Simulation summary

At the GGA-PBEsol level, Cs$_2$SnBr$_5$Cl [I4mm] shows a volume of 34 Å³/atom.

According to SevenNet-l3i5 (machine-learned potential), CuInTe2 [I-42d] has a volume of 31 Å³/atom. As measured, it has a volume of 29.33 Å³/atom (diffraction).

At the GGA-PBE level, FePtNi [P1] shows a volume of 13 Å³/atom.

At the PET-MAD-S 1.6 (machine-learned potential) level, NbWO4 [Cmmm] shows a volume of 11 Å³/atom.

At the GGA-PBE level, Pt2GeSi [P21/m] shows a volume of 16 Å³/atom.

According to SevenNet-0 (machine-learned potential), ZrNbN$_2$ [P4/mmm] has a volume of 12 Å³/atom.

At the GGA-PBEsol level, Nb$_2$WVO$_8$ [Cmm2] (remark: not the ground state) shows a volume of 11 Å³/atom.

According to GGA-PBEsol, HgZn$_2$SeTe$_2$ [Imm2] has a volume of 28 Å³/atom.